| Crystal | System | Functional | Volume [Å³/atom] | experiment |
|---|---|---|---|---|
| 14H-SiC | pressure: 7.5 GPa | GFN1-xTB (tight binding) | 11 | SiC (P3m1) at ambient pressure: volume = 10.35 Å³/atom (diffraction) |